Computed values

* Dy2Rh3Si5 (C2/c, no. 15): DFT-r2SCAN heat of formation -1.04 eV/atom
* Sr5La6Nb4O24 (I4_1/a, no. 88): DFT-HSE06 heat of formation -3.21 eV/atom
* YScSe3 (Pnma, no. 62), neutral Sc vacancy defect, Sc-rich limit: DFT-r2SCAN defect formation enthalpy ΔHf 6.97 eV
* LaNiSi2 (Cmcm), (150) surface, no spin: DFT-r2SCAN specific surface energy 1.35 J m⁻²
* TaNb3V4O20 (Pm): DFT-HSE06 computed minimum direct energy gap 3.37 eV, computed E_gap with SO coupling 3.32 eV
* Mg8ZnN6 (P63/mcm), Cu on Mg's site: the study of a defect (r²SCAN, against HSE06's band edges) defect formation enthalpy at mid-gap EF under the growth conditions most favourable to the defect 1.66 eV
* MgAl2GeN4 (I-42m): G0W0 with spin-orbit coupling computed energy band gap 5.37 eV
* Sr3Al2P4 (C2/c, no. 15): r²SCAN+rVV10 hydrogenic acceptor ionization energy EA 43.7 meV, hydrogenic acceptor radius 11.1 angstrom, donor level depth EC − ED (hydrogenic model) 61.1 meV, orbit radius of a donor electron in the hydrogenic model 8.2 angstrom, total (electronic + ionic) dielectric constant ε0 for screening of a point charge 14.5
* In2SnSe4 (Cc, no. 9): r²SCAN+rVV10 heat of formation -0.59 eV/atom
* (3 1 0) CuAl2-type Ta2Ni surface (I4/mcm, no. 140), NM calculation: DFT-r2SCAN work function 4.16 eV
* InAl3Sb4 (P-43m, no. 215): DFT-HSE06 computed minimum direct energy gap 1.51 eV, computed E_gap with SO coupling 1.27 eV
* La11LuGa20O48 (F222, no. 22): DFT-HSE06 cell volume per atom 12.6 Å^3/atom
* CsUVO6 (P21/c): DFT-r2SCAN cell volume per atom 17.6 Å^3/atom [experiment: volume = 17.31 Å³/atom (diffraction)]
* L12 Pt3Sn (Pm-3m): r²SCAN+rVV10 crystallographic density Dx 18.14 g cm⁻³, E_coh 5.87 eV/atom, D(EF) 0.301 per eV per atom
* BiNi2Te2 (P63/mmc): optB86b-vdW net spin moment 0.00 μB/atom
* Sc4HfN4 (I4/m, no. 87): r²SCAN+rVV10 cell volume per atom 12.7 Å^3/atom
* Zr6C2N (P4_2/mnm, no. 136): DFT-r2SCAN heat of formation -0.92 eV/atom
* Mg5ZnO6 (C2/m, no. 12): DFT-r2SCAN crystallographic density Dx 4.18 g cm⁻³, decomposition energy ΔEd (compound minus competing phases) 15 meV per atom, E_coh 4.99 eV/atom
* (1 0 1) ErIrSi surface (Pnma, no. 62): DFT-r2SCAN work function 3.03 eV
* Ga7AlSb8 (F-43m, no. 216): r²SCAN+rVV10 net spin moment 0.00 μB/atom
* (1 1 0) VCuAl2 surface (P4/mmm, no. 123): DFT-r2SCAN specific surface energy 2.01 J m⁻²
* Sr3CaAg4 (Pm), neutral Sr vacancy, Sr-rich: DFT-r2SCAN defect formation enthalpy ΔHf 1.84 eV
* ZnZrN2 (Pna2_1, no. 33), neutral Zn vacancy defect, Zn-rich limit: DFT-r2SCAN defect formation enthalpy ΔHf 5.12 eV
* Ca3BN3 (P4/mmm, no. 123): r²SCAN+rVV10 G-modulus 29 GPa, E-modulus 79 GPa